| Crystal | Symmetry | System | Theory | Remark | Result | experiment |
|---|---|---|---|---|---|---|
| trigonal Ga<sub>5</sub>AlN<sub>5</sub>P | P3m1 | - | DFT (PBE) | - | density of states within about 0.4 eV of the Fermi energy 0.054 states/eV per atom | - |
| orthorhombic Ta<sub>2</sub>WMoAl<sub>12</sub> | Pmmm | - | MACE-MPA-0 (machine-learned potential) | - | ΔE<sub>f</sub> -0.30 eV atom⁻¹ | - |
| rhombohedral Co<sub>4</sub>GeSi<sub>3</sub> | R3 | ruthenium at the cobalt position (RuCo) (next to 6 Co, 1 Ge and 6 Si), 1 in 16 | DFT (PBEsol) | - | ΔE<sub>sub</sub> 0.30 eV | - |
| NbP | I41md | Si substituting for P, 1 in 18 | r2SCAN meta-GGA | doubtful: it includes the strain energy of another functional's geometry | ΔE<sub>sub</sub> 1.68 eV | - |
| InB2PAs2 | P3m1, No. 156 | zinc-for-boron substitution (next to 4 As), substituted fraction x = 1/8 | PET-OMAD-S (machine-learned potential) | - | ΔE<sub>sub</sub> -0.09 eV | - |
| Cu2SnS3 | Cc | (010) surface, 5.7 Å film | PBE+D3(BJ) | - | calculated E<sub>g</sub> 0.00 eV | - |
| orthorhombic In<sub>2</sub>AlGaP<sub>2</sub>As<sub>2</sub> | Fmm2 | - | DFT (PBEsol) | - | arithmetic mean of the Voigt and Reuss shear moduli 35.63 GPa; Hill Young's modulus E<sub>H</sub> 91.16 GPa; formation energy referenced to the Pmm2 phases of InGaPAs and InAlPAs 1.074 meV/atom; VRH Poisson's ratio 0.279; Vickers hardness (empirical model) 5.380 GPa; longitudinal wave speed c<sub>L</sub> in a polycrystal 4.998 km/s | - |
| monoclinic Fe<sub>2</sub>STe | P2<sub>1</sub>/m | two-dimensional (2D) nanosheet, 1 layer | WC | doubtful | magnetization M 0.23 μB/atom | - |
| rhombohedral Ag<sub>2</sub>TaNbO<sub>6</sub> | R-3 | (11-20) slab, 10.9 Å film | DFT (PBEsol) | - | calculated E<sub>g</sub> 1.74 eV | - |
| ScAl3N4 | Pm-3m | Si substituting for N (next to 6 Al), 1 in 16 | DFT (PBEsol) | - | calculated largest spacing between adjacent energy levels near the Fermi level 0.912 eV; calculated energy separation between the highest filled and lowest empty states 0.123 eV | - |
| trigonal TaWS<sub>2</sub>Se<sub>2</sub> | P3m1 | nitrogen at the sulfur position (NS) (next to 3 Ta), 1 in 8 | PBE+D3(BJ) | - | ΔE<sub>sub</sub> 1.15 eV | - |
| tetragonal Mn<sub>2</sub>NiZn | P4/mmm | (110) slab, 8.3 Å film | DFT (PBE) | - | specific surface energy 1.49 J/m2 | - |
| rhombohedral CoPtSi<sub>4</sub> | R-3m | (11-20) slab, 7.8 Å film | DFT (PBE) | - | specific surface energy 1.35 J/m2 | - |
| rhombohedral Ge<sub>2</sub>STe | R3m | (11-20) slab, 6.0 Å film | DFT (PBEsol) | - | specific surface energy 0.40 J/m2 | - |
| tetragonal RuCuAl<sub>4</sub> | I422 | (100) slab, 9.0 Å film | DFT-LDA | - | specific surface energy 2.03 J/m2 | - |
| tetragonal HfO<sub>2</sub> | P4<sub>2</sub>/nmc | (100) slab, 5.3 Å film | HSE06@PBE | - | calculated E<sub>g</sub> (direct) 4.247 eV | bulk HfO2 (monoclinic, P21/c): smallest direct gap = 5.61 eV (powder, 300 K, diffuse reflectance) |
| monoclinic W<sub>4</sub>S<sub>7</sub>Te | Cm | - | PBE+D3(BJ) | - | atomic volume 18.5 Å^3/atom | - |
| monoclinic HfTi<sub>5</sub>N<sub>6</sub> | C2/m | (100) slab, 4.5 Å film | DFT (PBEsol) | - | density of states within about 0.2 eV of the Fermi energy 0.524 states/eV per atom | - |
| hexagonal HfC | P6<sub>3</sub>/mmc | - | PET-MAD-S 1.6 (machine-learned potential) | - | atomic volume 14.9 Å^3/atom | - |
| β-MoB<sub>2</sub> | - | (11-20) slab, 9.1 Å film | r2SCAN meta-GGA | doubtful: it includes the strain energy of another functional's geometry | specific surface energy 3.13 J/m2 | - |
| cubic CaF<sub>2</sub> | Fm-3m | (111) slab, 6.3 Å film | DFT (PBEsol) | - | CBM depth below vacuum 1.36 eV | - |
| cubic K2SiF6 | Fm-3m | neutral K vacancy, 36-atom cell, from the pure elements | DFT-LDA | doubtful: it includes the strain energy of another functional's geometry | E<sub>f</sub> 7.53 eV | - |
| hexagonal CdS | P6<sub>3</sub>/mmc | (11-20) slab, 11.5 Å film | DFT (PBE) | - | average nearest-neighbor distance 2.643 angstrom; vertical distance between the film's topmost and bottommost nuclei 11.66 angstrom; shortest interatomic distance d<sub>min</sub> 2.641 angstrom | - |
| AlB2 | P6/mmm | Hg substituting for Al, 1 in 8 | r2SCAN meta-GGA | - | density of states within about 0.4 eV of the Fermi energy 0.144 states/eV per atom | - |